DFT results

Ra2HoBiO6 (Fm-3m) / r2SCAN / volumetric mass density 9.42 g/cc / decomposition energy ΔE_d (compound minus competing phases) -122 meV/atom
AgHg2InSe4 (I-42m) / HSE06 / computed direct band gap 0.34 eV / computed SOC-corrected band gap 0.25 eV
TiCoRuAl (F-43m), (210) surface, no spin / r2SCAN / E_surf 3.05 J/m^2
LiLa(CN2)2 (P2_1/m) / r2SCAN+rVV10 / volumetric mass density 3.71 g/cc / decomposition energy ΔE_d (compound minus competing phases) -13 meV/atom / atomization energy per atom 5.97 eV atom⁻¹
SmNiGa (Pnma) / r2SCAN / bulk modulus B_0 92 GPa
DyCoSn (Pnma) / r2SCAN+rVV10 / volumetric mass density 9.17 g/cc / decomposition energy ΔE_d (compound minus competing phases) 53 meV/atom / N(E_F) 0.54 per eV per atom
Y7Pt2Se2 (Imm2) / r2SCAN / ΔE_f -1.27 eV atom⁻¹
DyAlO3 (Pnma), face: (0 0 1) / r2SCAN / surface energy of the most stable (001) termination 1.88 J/m^2
CaMg11Al (C2/m) / r2SCAN / mean energy for a set of vacant lattice sites 0.84 eV
CaNb4O8 (Cm) / r2SCAN+rVV10 / computed band gap 0.00 eV
NdAsO4 (P21/c) / HSE06 (remark: 4f levels left out) / computed direct band gap 6.29 eV / computed SOC-corrected band gap 6.22 eV
YAg3Te3 (R-3), neutral tellurium vacancy defect, Te-rich / r2SCAN+rVV10 / ΔE_f 1.96 eV
orthorhombic MgSiN2 (Pna21) / r2SCAN+rVV10 / bulk modulus B_0 188 GPa [expt.: bulk modulus = 184 GPa (powder)]
Zr8C3O2 (C2/m) / r2SCAN / magnetization M 0.00 μB per atom
Sc7V9O24 (P1), (11-3) surface / r2SCAN+U / H adsorption energy at an anion site -0.24 eV
Ta4BS5 (C2/m) / r2SCAN+rVV10 / ΔE_f -1.17 eV atom⁻¹
monoclinic iron orthoniobate (P2/c) / HSE06 / computed direct band gap 3.63 eV / volumetric mass density 5.44 g/cc / decomposition energy ΔE_d (compound minus competing phases) 23 meV/atom [expt.: optical gap = 2.04 eV (monoclinic, powder, diffuse reflectance)]
CaCu4Al8 (I4/mmm) / r2SCAN / ΔE_f -0.29 eV atom⁻¹
Dy2InTe (Cmcm) / r2SCAN / ΔE_f -1.11 eV atom⁻¹
Pd5PbSi (P4/mmm) / r2SCAN / volume per atom 16.2 Å3/atom
LaPt5 (P6/mmm) / the RPA on formation and cohesion (on r2SCAN's orbitals) / E_f (RPA) -0.75 eV atom⁻¹
(112) BaPtAuSn2 surface (P4/nmm) / r2SCAN / workfunction 3.68 eV
chalcopyrite lithium indium telluride, neutral indium vacancy defect / r2SCAN+rVV10 / change in net spin moment caused by a single vacancy 1 Bohr magnetons
SZO (Cmcm) / HSE06 / electron Fermi-surface complexity factor calculated with the HSE06 hybrid functional 1.5 / smallest principal electron effective mass (HSE06) 0.43 m_e / HSE06 conduction-band effective mass in the heavy-mass direction 2.89 m_e / min[E_CB2(k) − E_CB1(k)] for k near the CBM (HSE06) 0.12 eV / assured electron complexity factor (HSE06) 1.5 / assured conduction-band density of states effective mass at the HSE06 level 0.80 m_e
ordered Mg0.5Hg0.5SnP2 (I-4) / the study of doping limits (r2SCAN+rVV10, against HSE06's band edges) / n-type doping limit below the CBM -0.269 eV / VBM-referenced Fermi energy at the hole-doping limit 0.61 eV
HfMoN2 (P6_3/mmc) / r2SCAN / volume per atom 10.9 Å3/atom
Y3ZnN (Pm-3m) / r2SCAN / area-weighted mean surface energy from the Wulff construction 1.16 J/m^2 / Wulff area fraction of the main facet family 53 % / degree of flatness of the equilibrium particle shape 1 / elongation of the equilibrium crystal habit 1 / ECS sphericity 0.92 / formation energy E_f of 5 nm NPs -0.720 eV atom⁻¹
corundum-type Mg4Ta2O9, interstitial aluminum atom / the study of a defect (r2SCAN, against HSE06's band edges) / defect formation energy for a midgap Fermi level, minimized over the allowed atomic chemical potentials -0.72 eV / interstitial formation energy at mid-gap (elemental reference) -2.33 eV
Pb2TeS (R-3m) / HSE06 / computed direct band gap 0.99 eV / computed SOC-corrected band gap 0.26 eV
Zr3Si (P4_2/n) / PBEsol / volume per atom 20.0 Å3/atom
ordered AlSb0.5P0.5 (I-42d), interstitial silver atom / r2SCAN, against HSE06's band edges / donor level below the CBM 0.23 eV / deepest defect transition level, from the nearer of the VBM and CBM 0.23 eV
ordered Mg0.5Cd0.5SnSb2 (I-4) / r2SCAN+rVV10 / volume per atom 34.3 Å3/atom